Simulation summary

SevenNet-l3i5 (machine-learned potential) run on orthorhombic CdMnSSe (space group Pmm2, no. 25) finished: Voigt–Reuss–Hill shear modulus = 12.42 GPa, polycrystalline Young's modulus (Hill) = 34.30 GPa, ν_VRH = 0.381, longitudinal acoustic velocity (polycrystalline average) = 3.810 km/s, polycrystalline transverse sound velocity = 1.672 km/s, Debye temperature derived from elastic moduli = 189.7 K
HSE06 run on rhombohedral Ag₃TeO₃F₃ (space group R3, no. 146) (remark: doubtful: it relaxed to a cell whose proportions differ from the given one's by over 8%) finished: ΔHf = -0.98 eV atom⁻¹
HSE06 run on huanzalaite (MgWO₄), +0.5% biaxial strain in the (001) plane finished: first-shell W bond distance (max.) = 2.131 Å, lattice strain perpendicular to the (001) planes = -0.314 %
rev-vdW-DF2 run on orthorhombic S (space group Pnnm, no. 58), at 4.5 GPa finished: atomic volume = 20.5 Å^3/atom [experiment: S (Pnnm) at ambient pressure: volume = 26.05 Å³/atom (diffraction)]
r²SCAN run on monoclinic Cs₂Cu₂ZrTe₄ (space group P2, no. 3), C222 order with 50% unlike pairs finished: relative energy vs. the C222 ordering with 100% heteroatomic pairs = 54.14 meV per atom
HSE06 run on PdSi (space group Pm-3m), at 3 GPa finished: D(E) averaged from about 0.2 eV below to about 0.2 eV above EF = 0.263 states/eV per atom, average vF = 11.21 10⁵ m/s
PET-OMat-S (machine-learned potential) run on cubic TiCoPtAl (space group F-43m, no. 216) finished: ΔHf = -0.78 eV atom⁻¹
HSE06 run on rhombohedral Ti₂V₃Rh (space group R-3m, no. 166) (remark: without LO-TO splitting) finished: ω_max(Γ) = 404 cm⁻¹
r²SCAN run on trigonal Cd₄S₂SeTe (space group P3m1, no. 156) finished: ΔHf = -0.69 eV atom⁻¹
rVV10 run on C5F3BrOS (space group P21/c) (remark: doubtful: it relaxed to a cell whose proportions differ from the given one's by over 8%) finished: atomic volume = 15.6 Å^3/atom
LDA run on orthorhombic MnNi₃Se₂S₂ (space group Cmm2, no. 35), on the lattice of CoNi3Se2S2 finished: D(E) averaged from about 0.2 eV below to about 0.2 eV above EF = 0.579 states/eV per atom
SOGGA run on trigonal FePtSe (space group P-3m1, no. 164) finished: D(E) averaged from about 0.2 eV below to about 0.2 eV above EF = 0.679 states/eV per atom, spin polarization P close to the Fermi level = 19.80 %, max. atomic spin moment ms = 2.382 μ_B